Calculated properties

SrLaNb2O6 (space group I-42m, #121); DFT (PBEsol) (remark: without LO-TO splitting); highest Γ-point phonon frequency 687 cm-1
NaIn2BiI6 (space group R3, #146); vdW-DF3-opt2; computed energy gap 1.94 eV
Ba2Ca2Au4As3P (space group Cm), at 3 GPa; DFT (r2SCAN); lattice parameter a 18.24 Å; b lattice parameter 4.415 Å; c lattice constant 7.651 Å; calculated density 8.303 g/cm^3; ⟨dNN⟩ 2.763 Å; minimum first-shell coordination distance d_min of Ca 3.047 Å
Y3InN (space group Pm-3m), +2.25% biaxial strain in the (001) plane, other dimensions held; PET-OMat-S (machine-learned potential) (remark: without LO-TO splitting); highest Γ-point phonon frequency 394 cm-1
SrO3 (space group Aea2, #41), at 15 gigapascals; HSE06+BSE; EB of the lowest-lying direct exciton 2.165 eV
gallium(II) sulfide (GaS) (space group R-3m, #166), -2% uniaxial strain parallel to [11-20]; r2SCAN+D3(BJ); computed minimum direct band gap 2.279 eV; vs observed: GaS (3-layer polytype, R-3m): band gap 2.55 eV (film, room-temperature photoluminescence)
Zn6TiO8 (space group Fm-3m, #225); B1WC; computed minimum direct band gap 2.951 eV
MAX-phase V2GeC; vdW-DF2; computed energy gap 0.00 eV; vs observed: band gap 0 eV (MAX phase, a metal, no gap)